Computed values

At the LDA level, La6GeTe3S2 (space group C2/m) (+2.4% uniaxial strain along [010], other dimensions held) shows a N(E) within ~0.4 eV of E<sub>F</sub> of 0.441 states/eV per atom.
At the LDA level, Cr<sub>3</sub>Pd<sub>7</sub> (space group C2/m) (NSP calculation) shows a N(E) within ~0.4 eV of E<sub>F</sub> of 1.343 states/eV per atom.
According to r2SCAN, UAu<sub>2</sub> (space group Cmmm) has a N(E) within ~0.4 eV of E<sub>F</sub> of 0.880 states/eV per atom and a largest single-site spin moment (m<sub>max</sub>) of 2.609 Bohr magnetons. In experiments on UAu2 (P6/mmm), the ordered moment is 1 μB (for U, 2 K, magnetometry and neutron diffraction).
At the AM05 level, NbVB<sub>2</sub> (space group P-1) shows a N(E) within ~0.4 eV of E<sub>F</sub> of 0.308 states/eV per atom.
According to r2SCAN-L, Ge<sub>5</sub>Te<sub>7</sub> (space group C2/m) (remark: doubtful) has a N(E) within ~0.4 eV of E<sub>F</sub> of 0.553 states/eV per atom.
At the PBEsol level, neptunium disilicide (space group C2/c) (+4.5% equibiaxial strain in (001)) shows a N(E) within ~0.4 eV of E<sub>F</sub> of 1.976 states/eV per atom and an average in-plane stress (tensile positive) of 7.155 GPa.
At the rMS-RPBEl level, Sc3SnO2 (space group P63/mmc) (on the lattice of Sc3SnN2) shows a N(E) within ~0.4 eV of E<sub>F</sub> of 0.484 states/eV per atom.
According to PBEsol, Ag<sub>9</sub>InSn<sub>2</sub> (space group P-6m2) (+3% biaxial strain in (0001), no Poisson relaxation) has a N(E) within ~0.4 eV of E<sub>F</sub> of 0.314 states/eV per atom and an average in-plane stress (tensile positive) of 5.084 GPa.
At the HSE06 level, Y<sub>6</sub>GeTe<sub>3</sub>Se<sub>2</sub> (space group C2/m) shows a N(E) within ~0.4 eV of E<sub>F</sub> of 0.341 states/eV per atom.
At the HSE06 level, Ti8Si2C3N (space group Cm) (+4.5% shear strain between [001] and [010]) shows a N(E) within ~0.4 eV of E<sub>F</sub> of 0.322 states/eV per atom, a strain energy E<sub>s</sub> of 12.78 meV atom⁻¹ and a tangential stress of 7.346 GPa.
According to LDA, TaMo<sub>3</sub>Se<sub>7</sub>Te (space group P3m1) has a N(E) within ~0.4 eV of E<sub>F</sub> of 0.236 states/eV per atom.
According to PBEsol, FeIr<sub>4</sub> (space group C2/m) (-1% equibiaxial strain in (001)) has a N(E) within ~0.4 eV of E<sub>F</sub> of 0.959 states/eV per atom, a largest single-site spin moment (m<sub>max</sub>) of 2.296 Bohr magnetons, a strain energy E<sub>s</sub> of 5.517 meV atom⁻¹ and an average in-plane stress (tensile positive) of -6.681 GPa.
According to SOGGA11, CrO8TeY2 (space group #65) has a N(E) within ~0.4 eV of E<sub>F</sub> of 0.230 states/eV per atom, a DOS spin polarization near E<sub>F</sub> of 99.42 % and a largest single-site spin moment (m<sub>max</sub>) of 1.998 Bohr magnetons.
At the TASK level, Cd<sub>7</sub>SSe<sub>5</sub>Te (space group R3m) shows a N(E) within ~0.4 eV of E<sub>F</sub> of 0.075 states/eV per atom.
At the PBEsol level, TaW2SiMo2 (space group I4/mmm) shows a N(E) within ~0.4 eV of E<sub>F</sub> of 0.698 states/eV per atom.
According to LDA, NpAlGa (space group P6/mmm) (ordered P6/mmm structure with 40% unlike-atom pairs) has a N(E) within ~0.4 eV of E<sub>F</sub> of 1.699 states/eV per atom, a DOS spin polarization near E<sub>F</sub> of 25.01 %, a largest single-site spin moment (m<sub>max</sub>) of 2.734 Bohr magnetons and a total energy with respect to the P6/mmm configuration with 20% unlike-atom pairs of 25.59 meV atom⁻¹.